Calculations on triclinic PdMo7Se16 (P1) with r²SCAN+rVV10 yield a largest atomic moment of 0.34 μB, a magnetisation of 0.00 T and a lead of parallel spins over the best other order of -12 meV per magnetic atom.
With r²SCAN+rVV10, we obtain for monoclinic Y5W2O12 (C2/m) (remark: the magnetic order is undecided) a largest atomic moment of 0.16 μB, a magnetisation of 0.00 T and a lead of parallel spins over the best other order of 0.0 meV per magnetic atom.
With r²SCAN, we obtain for hexagonal CrNb3S6 (P6322) a largest atomic moment of 2.84 μB, a magnetisation of 0.20 T, a size of the spin polarisation at Fermi level of 88 % and a lead of parallel spins over the best other order of 17 meV per magnetic atom. Measurements on it find a saturation moment per atom of 0.32 μB (hexagonal Nb3CoS6 type, single crystal, 2 K, SQUID magnetometry).
With r²SCAN, we obtain for monoclinic Ba2NpNbO6 (C2/m) (remark: the magnetic order is undecided) a largest atomic moment of 3.16 μB, a magnetisation of 0.30 T, a size of the spin polarisation at Fermi level of 100 % and a lead of parallel spins over the best other order of 2 meV per magnetic atom.
Calculations on orthorhombic VCoAl (Cmcm) with r²SCAN yield a largest atomic moment of 0.63 μB, a magnetisation of 0.00 T, a size of the spin polarisation at Fermi level of 0.00 % and a lead of parallel spins over the best other order of -8 meV per magnetic atom.
Calculations on ScZrMnCo3 (R3m) with r²SCAN yield a largest atomic moment of 2.93 μB, a magnetisation of 0.71 T, a size of the spin polarisation at Fermi level of 34 % and a lead of parallel spins over the best other order of 65 meV per magnetic atom.
With r²SCAN0, we obtain for trigonal Sr24Hf5WO36 (P-3) (remark: the magnetic order is undecided) a largest atomic moment of 0.87 μB and a magnetisation of 0.02 T.
With r²SCAN, we obtain for Fe8Al2Si (C2/m) a largest atomic moment of 2.68 μB, a magnetisation of 1.74 T, a size of the spin polarisation at Fermi level of 37 % and a lead of parallel spins over the best other order of 43 meV per magnetic atom.
With r²SCAN+U, we obtain for Mg6VO8 (Fm-3m) (remark: the magnetic order is undecided) a largest atomic moment of 0.80 μB, a magnetisation of 0.08 T and a lead of parallel spins over the best other order of 0.0 meV per magnetic atom.
Calculations on rhombohedral BiCd3O6 (R-3) with r²SCAN yield a largest atomic moment of 0.16 μB, a magnetisation of 0.08 T, a size of the spin polarisation at Fermi level of 100 % and a lead of parallel spins over the best other order of 11 meV per magnetic atom.
Calculations on tetragonal HfV2Al4 (I4/mmm) with r²SCAN yield a largest atomic moment of 1.42 μB, a magnetisation of 0.00 T, a size of the spin polarisation at Fermi level of 0.00 % and a lead of parallel spins over the best other order of -117 meV per magnetic atom.
Calculations on monoclinic Sr7Cu8CoO16 (Cm) with r²SCAN+U (remark: the magnetic order is undecided) yield a largest atomic moment of 2.61 μB, a magnetisation of 0.08 T and a lead of parallel spins over the best other order of 1 meV per magnetic atom.
Calculations on MoFe2 Laves phase (P63/mmc) with r²SCAN yield a largest atomic moment of 2.72 μB, a magnetisation of 1.60 T, a size of the spin polarisation at Fermi level of 0.00 % and a lead of parallel spins over the best other order of 23 meV per magnetic atom.
Calculations on monoclinic PdIn31Sn16Se16 (P2) with r²SCAN+rVV10 yield a largest atomic moment of 0.21 μB, a magnetisation of 0.00 T, a size of the spin polarisation at Fermi level of 0.00 % and a lead of parallel spins over the best other order of -18 meV per magnetic atom.
Calculations on triclinic Pt7Sn8RuS8 (P1) with r²SCAN yield a largest atomic moment of 0.82 μB, a magnetisation of 0.00 T and a lead of parallel spins over the best other order of -13 meV per magnetic atom.
With r²SCAN, we obtain for triclinic Ir7MoN16 (P1) (remark: the magnetic order is undecided) a largest atomic moment of 0.66 μB, a magnetisation of 0.06 T and a lead of parallel spins over the best other order of 1 meV per magnetic atom.
With r²SCAN, we obtain for Ti2Si2O7 (C2/m) a largest atomic moment of 0.69 μB, a magnetisation of 0.00 T and a lead of parallel spins over the best other order of -3 meV per magnetic atom.
With r²SCANh, we obtain for orthorhombic Cr11Si24Sb (F222) a largest atomic moment of 0.68 μB and a magnetisation of 0.03 T.
Calculations on monoclinic Ba7GaTa16O48 (Cm) with B3LYP (remark: the magnetic order is undecided) yield a largest atomic moment of 0.21 μB and a magnetisation of 0.01 T.
Calculations on Co4Zn2GaGe (R-3m) with r²SCAN yield a largest atomic moment of 0.74 μB, a magnetisation of 0.00 T, a size of the spin polarisation at Fermi level of 0.00 % and a lead of parallel spins over the best other order of -14 meV per magnetic atom.
With r²SCAN, we obtain for tetragonal Cu2FeSiSe4 (I-42m) a largest atomic moment of 3.28 μB, a magnetisation of 0.00 T and a lead of parallel spins over the best other order of -15 meV per magnetic atom.
Calculations on tetragonal ScCoAsO (P4/nmm) with r²SCAN (remark: the magnetic order is undecided) yield a largest atomic moment of 0.43 μB, a magnetisation of 0.08 T, a size of the spin polarisation at Fermi level of 40 % and a lead of parallel spins over the best other order of 0.0 meV per magnetic atom.
Calculations on cubic Ba4Te3 (I-43d) with r²SCAN yield a largest atomic moment of 0.16 μB, a magnetisation of 0.08 T, a size of the spin polarisation at Fermi level of 83 % and a lead of parallel spins over the best other order of 16 meV per magnetic atom.
With r²SCAN, we obtain for TiRhZn (P63/mmc) a largest atomic moment of 0.29 μB, a magnetisation of 0.00 T, a size of the spin polarisation at Fermi level of 0.00 % and a lead of parallel spins over the best other order of -6 meV per magnetic atom.